Q: What does DFT-PBEsol give for tetragonal ordered Ga$_{0.5}$Al$_{0.5}$N in No. 123?
A: The ρ is 5.834 g/cc, the average nearest-neighbor distance ⟨d$_{NN}$⟩ is 2.070 angstrom, the cell parameter a is 2.927 angstrom, the c lattice constant is 4.143 angstrom and the mean distance d$_{avg}$ of the 6 nearest atoms from the Ga site is 2.070 angstrom.

Q: What does PET-MAD-S 1.6 (machine-learned potential) give for Hf2TiC3 in P-3m1?
A: The mean atomic volume is 11.8 Å3/atom.

Task: estimate the DFT-PBEsol result for CsCl-type CsBr (under an applied pressure of 2 GPa).
Answer: elastic constant C$_{44}$ 15.58 GPa, Poisson's ratio ν$_H$ in the Hill approximation 0.270, aggregate compressional wave velocity V$_P$ 2.965 km s⁻¹, shear sound speed (polycrystalline) 1.666 km s⁻¹ and Debye temperature from elastic constants 169.1 K
In the lab, CsBr (CsCl structure, Pm-3m) at ambient pressure shows a Poisson's ratio of 0.266 (293 K, Hill average of single-crystal constants, ultrasonic pulse). In the lab, CsBr (CsCl type, Pm-3m) at ambient pressure shows a longitudinal speed of sound of 2.478 km/s (single crystal, 298 K, Hill average of single-crystal constants, ultrasonic pulse) and a transverse speed of sound of 1.413 km/s (single crystal, 286 K, Hill average of single-crystal constants, ultrasonic pulse). In the lab, CsBr (Pm-3m) at ambient pressure shows a C44 of 7.521 GPa (300 K) and a Debye temperature of 148 K.

Q: What does DFT-PBEsol give for orthorhombic Si$_2$CSn in No. 42 (uniaxial [001] strain of -1%)?
A: The mean atomic volume is 18.5 Å3/atom.

Q: What does PET-OMAD-S (machine-learned potential) give for CdHgSe2 in R3m?
A: The elastic constant C$_{44}$ is 12.33 GPa, the Poisson's ratio ν$_H$ in the Hill approximation is 0.372, the aggregate compressional wave velocity V$_P$ is 3.184 km s⁻¹, the shear sound speed (polycrystalline) is 1.438 km s⁻¹ and the Debye temperature from elastic constants is 158.1 K.

Task: estimate the DFT-PBEsol result for Mg4Ag4Bi3Sb in P-43m.
Answer: calculated E$_g$ 0.00 eV

Task: estimate the DFT-PBEsol result for tetragonal TiSiC$_2$ in No. 115 (biaxially strained by -3% in the (110) plane, cell otherwise fixed) (remark: doubtful: the gap is so narrow that the bands may be crossed or inverted).
Answer: calculated E$_g$ 0.10 eV

Q: What does DFT-PBEsol give for cubic BN in No. 216 (uniaxial [001] strain of +2.4%)?
A: The bulk modulus B$_0$ is 364 GPa.
Experiment gives unstrained BN (cubic, F-43m) a bulk modulus of 369 GPa.

Task: estimate the DFT-r2SCAN result for NaCl-type ScAs.
Answer: mean atomic volume 20.6 Å3/atom
Measurements on it find a volume of 20.39 Å³/atom (diffraction).

Task: estimate the DFT-HSE06 result for zinc-blende AlAs (uniaxial [111] strain of +0.75%).
Answer: calculated E$_g$ 2.11 eV
Measurements on unstrained AlAs (zincblende, F-43m) find a band gap of 2.15 eV (298 K).

Q: What does DFT (LDA) give for rhombohedral LiYS$_2$ in No. 166?
A: The elastic constant C$_{33}$ is 83.95 GPa, the elastic constant C$_{44}$ is 26.90 GPa, the Poisson's ratio ν$_H$ in the Hill approximation is 0.246, the aggregate compressional wave velocity V$_P$ is 5.457 km s⁻¹, the shear sound speed (polycrystalline) is 3.169 km s⁻¹ and the Debye temperature from elastic constants is 392.5 K.

Task: estimate the DFT-PBEsol result for hexagonal Zr$_2$TaHfN$_4$ in No. 187.
Answer: ρ 10.98 g/cc, average nearest-neighbor distance ⟨d$_{NN}$⟩ 2.228 angstrom, cell parameter a 3.092 angstrom, c lattice constant 10.92 angstrom and mean distance d$_{avg}$ of the 6 nearest atoms from the Hf site 2.238 angstrom

Task: estimate the PET-OMat-S (machine-learned potential) result for YMgGe in P63/mmc.
Answer: formation energy per atom -0.54 eV atom⁻¹

Q: What does AM05 give for trigonal TaWN in No. 156?
A: The electronic density of states near the Fermi level (within about 0.2 eV) is 0.563 states/eV per atom and the mean Fermi velocity ⟨v$_F$⟩ is 6.411 10⁵ m/s.

Q: What does PBEsol on HSE06 bands + SOC give for ZnTe in F-43m (at 3 GPa)?
A: The directionally averaged electron mobility at 300 K is 1574 cm²/(V s) and the orientation-averaged mobility of holes at 300 K is 218.2 cm²/(V s).
Experiment gives ZnTe (F-43m) a hole mobility of 0.01 m²/(V s) (300 K, p-type). Experiment gives ZnTe (zincblende, F-43m) at ambient pressure an electron mobility of 340 cm²/(V s) (300 K, intrinsic).

Q: What does DFT-PBEsol give for hexagonal ordered Zr$_{0.5}$Ti$_{0.5}$N in No. 187 (in the ZrMoN$_2$ lattice)?
A: The softest optical mode frequency at q = 0 (negative if unstable) is 191.7 cm-1, the ab-plane electron-phonon resistivity at 300 K is 28.30 uOhm cm, the phonon-induced electrical resistivity in the c direction at 300 K is 16.97 uOhm cm, the electron-phonon interaction constant lambda is 0.465 and the electron mean free path at 300 K is 5.491 nm.

Q: What does DFT-PBEsol give for Ge3Si in P3m1 (-4.5% biaxial strain in the (0001) plane, other dimensions held)?
A: The elastic strain energy is 60.07 meV atom⁻¹ and the mean in-plane stress σ$_∥$ (positive = tensile) is -10.68 GPa.

Q: What does HSE06@PBE give for GeSiC2 in P-4m2?
A: The calculated E$_g$ is 2.37 eV.

Q: What does DFT-PBEsol give for tetragonal NbSiC in No. 129?
A: The electronic density of states near the Fermi level (within about 0.2 eV) is 0.456 states/eV per atom, the Drude ħω_p (rms average over x, y and z) is 8.190 eV, the intraband plasma energy for polarisation parallel to the basal plane is 6.982 eV, the Drude plasma energy ħω_p along the c axis is 10.19 eV, the direction-averaged ρλ is 6.204 10⁻¹⁶ Ω m² and the basal-plane ρλ is 8.395 10⁻¹⁶ Ω m².

Task: estimate the GW (G0W0 from PBE) result for rock-salt BaS in No. 225 (biaxially strained by +2% in the (001) plane, cell otherwise fixed).
Answer: calculated minimum direct band gap 3.706 eV
In the lab, unstrained BaS (NaCl type, Fm-3m) shows a smallest direct gap of 3.94 eV (single crystal, 2 K, direct gap at X point).

Task: estimate the DFT-PBEsol result for TiTaGe2 in P4mm.
Answer: formation energy per atom -0.37 eV atom⁻¹

Q: What does PET-OMAD-S (machine-learned potential) give for nickeline (NiAs) in No. 194 (remark: without LO-TO splitting)?
A: The highest optical phonon frequency at Γ is 295 cm-1.

Q: What does DFT-PBEsol give for ZrNbN in P3m1 (on the lattice of ZrWN)?
A: The basal-plane ρλ is 24.07 10⁻¹⁶ Ω m² and the ρλ product along [001] is 19.36 10⁻¹⁶ Ω m².

Task: estimate the DFT-PBEsol result for iron pyrite (FeS$_2$) (under an applied pressure of 5 GPa) (remark: without LO-TO splitting).
Answer: highest optical phonon frequency at Γ 458 cm-1
Measurements on FeS2 (pyrite, cubic, Pa-3) at ambient pressure find a highest zone-centre phonon of 430 cm⁻¹ (single crystal, 300 K, micro-Raman).